First-principles data

Rb2CdGeS4 (I-4) by HSE06 -> bulk modulus 27 GPa
Al4As3Bi (P-43m) by LDA -> theoretical band gap 0.3 eV
Ta3Mo (Immm), at the lattice parameters of Zr3Mo by revTPSS -> theoretical band gap 0.0 eV
BeSe (P4/nmm) by r2SCAN+D3(BJ) -> volume 18 Å³ per atom
Fr2MnI2Cl4 (I4/mmm), (001)-plane biaxial strain: -0.5% by r2SCAN+rVV10 -> largest spin moment on one atom 3.489 μB, energy relative to the unstrained cell 0.223 meV/atom, mean in-plane stress, positive in tension -0.218 GPa
Nb4CuGa (I422) by HSE06 (remark: without LO-TO splitting) -> highest zone-center phonon 288 cm⁻¹
Al5N2PAs2 (R3m) by N12 -> formation energy -0.3 eV per atom
HfNi2P2 (P-3m1) by HSE06 -> lowest optical phonon at the zone centre (negative if imaginary) 128.7 cm⁻¹
PdNiGe2Si2 (R-3m) by LDA -> density of states within about 0.2 eV of the Fermi level 0.354 states/eV per atom
Ba3CoO6 (C2/m), at the lattice parameters of Ba3IrO6 by HSE12s -> magnetic moment 0.3 μB per atom
Cs2SiH6 (Fm-3m) by PBEsol -> formation energy -0.3 eV per atom
PtAl4Si (P4/mmm) by r2SCAN+rVV10 -> formation energy -0.5 eV per atom
Sr2LaNi (P4mm) by PET-OMat-S (machine-learned potential) (remark: without LO-TO splitting) -> highest zone-center phonon 132 cm⁻¹
β-InSe by HSE06+D3 (remark: without LO-TO splitting) -> highest zone-center phonon 230 cm⁻¹; vs experiment: highest zone-centre phonon 227 cm⁻¹ (micro-Raman at room temperature)
ordered Hf0.5Ti0.5Ag (P4mm) by HSE06 -> density of states within about 0.2 eV of the Fermi level 0.461 states/eV per atom, mean Fermi velocity 4.915 10⁵ m/s
Cd2SnPbBi4 (I-4) by PET-OMAD-S (machine-learned potential) -> formation energy 0.1 eV per atom